Calculated properties

We ran rVV10 on 1T-tantalum diselenide (+1.6% uniaxial strain along [11-20]) and found that its lowest optical phonon at the zone centre (negative if imaginary) is 134.5 cm⁻¹.
We ran rSCAN on CsSiSe3 (space group P-1) and found that its calculated smallest direct gap is 1.862 eV.
We ran HSE06 on ordered In$_{0.5}$Ga$_{0.5}$N (space group No. 115) (at 5 GPa) and found that its calculated smallest direct gap is 1.523 eV. In experiments on In0.5Ga0.5N (alloy, wurtzite, P63mc), the band gap is 1.75 eV (film, 295 K, optical absorption).
When AgLa$_{2}$Ru (space group No. 11) is calculated with PET-OMat-S (machine-learned potential), the shear modulus (Hill average) is 13.57 GPa, the Young's modulus (Hill average) is 36.95 GPa, the highest zone-centre vibration of the computed cell is 139.7 cm⁻¹, the Poisson's ratio (Hill average) is 0.362, the longitudinal speed of sound in a polycrystal is 2.883 km/s and the transverse speed of sound in a polycrystal is 1.341 km/s.
When AcN$_{4}$PZn$_{2}$ (space group No. 121) (+1.5% biaxial strain in the (100) plane) is calculated with PBEsol, the lowest optical phonon at the zone centre (negative if imaginary) is 140.8 cm⁻¹, the mean electronic relative permittivity is 6.790 and the long-wavelength refractive index (mean over directions) is 2.606.
When ordered SrS$_{0.5}$Se$_{0.5}$ (space group No. 160) is calculated with WC (remark: doubtful: it includes the strain energy of another functional's geometry), the energy relative to the P4/mmm structure is 75.41 meV/atom.
When NiRh$_{5}$ (space group No. 123) (-2% uniaxial strain along [001]) is calculated with PBEsol (remark: without LO-TO splitting), the highest zone-center phonon is 268 cm⁻¹.
When Cd$_{5}$PbTe$_{6}$ (space group No. 146) is calculated with PET-OMAD-S (machine-learned potential), the volume is 36 Å³ per atom.
We ran MACE-MPA-0 (machine-learned potential) on Pt$_{5}$Ta (space group No. 10) and found that its volume is 16 Å³ per atom.
We ran HSE06 on IrLaZn (space group No. 187) and found that its elastic constant C44 is 25.99 GPa.
When Li2CdPbBr6 (space group R3) is calculated with PET-OMat-S (machine-learned potential), the volume is 29 Å³ per atom.
We ran HSEsol on ordered Hf$_{0.5}$Zr$_{0.5}$RuSb (space group No. 115) (+2.4% uniaxial strain along [110], other dimensions held) and found that its density of states within about 0.2 eV of the Fermi level is 1.015 states/eV per atom, its energy relative to the unstrained cell is 8.442 meV/atom and its uniaxial stress, positive in tension is 5.500 GPa.
When Ba$_{2}$O$_{6}$SrW (space group No. 225) (on the lattice of Ba2SrSeO6) is calculated with PBEsol (remark: without LO-TO splitting), the highest zone-center phonon is 919 cm⁻¹.
When potassium aurate (space group No. 12) is calculated with r2SCAN, the calculated smallest direct gap is 2.037 eV.
We ran r2SCAN on CsTlSiCl5Br (space group Imm2) (remark: without LO-TO splitting) and found that its highest zone-center phonon is 404 cm⁻¹.
We ran LDA on BaCu$_{2}$Pt$_{3}$ (space group No. 191) and found that its calculated band gap is 0.0 eV.
We ran HSEsol on ordered AgIn$_{0.5}$Ga$_{0.5}$Te$_{2}$ (space group No. 82) (at 8 GPa) and found that its volume is 28 Å³ per atom.
We ran r2SCAN on AgB$_{2}$LiO$_{4}$ (space group No. 82) and found that its calculated smallest direct gap is 3.962 eV.
We ran vdW-DF-C09 on HgMgYZn$_{2}$ (space group No. 119) and found that its volume is 19 Å³ per atom.
When hafnium disulfide (space group No. 166) is calculated with vdW-DF3-opt1, the volume is 22 Å³ per atom.
We ran HSE06+D3(BJ) on Sb4TeSe5 (space group Cm) and found that its formation energy is -0.2 eV per atom.
We ran LDA on Bi$_{2}$CaS$_{4}$ (space group No. 166) and found that its bulk modulus is 49 GPa.
When PtSn$_{8}$Zn$_{3}$ (space group No. 221) is calculated with r2SCAN, the volume is 24 Å³ per atom.
When ordered PbZr$_{0.5}$Hf$_{0.5}$O$_{3}$ (space group No. 160) is calculated with r²SCAN-L, the calculated smallest direct gap is 3.280 eV.